First-principles data

With PET-OMat-S (machine-learned potential), we obtain for Al5As5ScSe (space group P1, #1) a volume per atom of 19.2 A^3/atom.
With HSE06, we obtain for Nb4Mo3Ni2 (space group P-3m1) (-2.25% uniaxial strain along [1-100]) a volume per atom of 15.5 A^3/atom.
Calculations on Ti2Ni2Zn3 (space group C2/m) with r²SCAN yield a volume per atom of 13.7 A^3/atom.
Calculations on As2Ga5N3 (space group R3m, #160) with PBEsol yield a volume per atom of 15.4 A^3/atom.
With PET-OMat-S+D3(BJ) (machine-learned potential), we obtain for C6H4F8N2O6 (space group P-1, #2) (+1.6% biaxial strain parallel to (100)) a volume per atom of 11.7 A^3/atom. Experiment gives unstrained C6H4F8N2O6 (P-1) a volume of 11.69 Å³/atom (293 K, diffraction).
Calculations on CoFe6Ni3 (space group P4mm, #99) with PBEsol yield a volume per atom of 10.8 A^3/atom.
With SevenNet-0 (machine-learned potential), we obtain for Co3Ni3Ru (space group R3m, #160) a volume per atom of 11.4 A^3/atom.
Calculations on RhRuSc4 (space group I422, #97) (pressurized to 4 GPa) with HSE06 yield a volume per atom of 19.2 A^3/atom.